Simulation summary

Formula  Symmetry  lab value  Method  Volume at 300 K with vibrations by PBEsol [Å³ per atom]
SrCs4Cl6  R-3c  -  PBEsol, at 300 K with vibrations  38.69
RbNaBe2F6  P21  -  PBEsol, at 300 K with vibrations  15.64
Y2LuO4Br  Cmcm  -  PBEsol, at 300 K with vibrations  16.71
La2CdAl3  R-3m  -  PBEsol, at 300 K with vibrations  22.80
Li5Te2Br  P3m1  -  PBEsol, at 300 K with vibrations  24.02
Ni16Ta6Si7 G phase  -  -  PBEsol, at 300 K with vibrations  11.97
SnMgP2  I-42d  -  PBEsol, at 300 K with vibrations  24.97
CuCsS  Cmcm  -  PBEsol, at 300 K with vibrations  33.33
iron trialuminide  P4_2/mnm  -  PBEsol, at 300 K with vibrations  15.38
scandium vanadate  Cmcm  ScVO4 (I41/amd): volume 11.72 Å³/atom (diffraction)  PBEsol, at 300 K with vibrations  13.03
AlSrSiN3  P2_1  -  PBEsol, at 300 K with vibrations  12.32
TcReVP  I-4  -  PBEsol, at 300 K with vibrations  13.20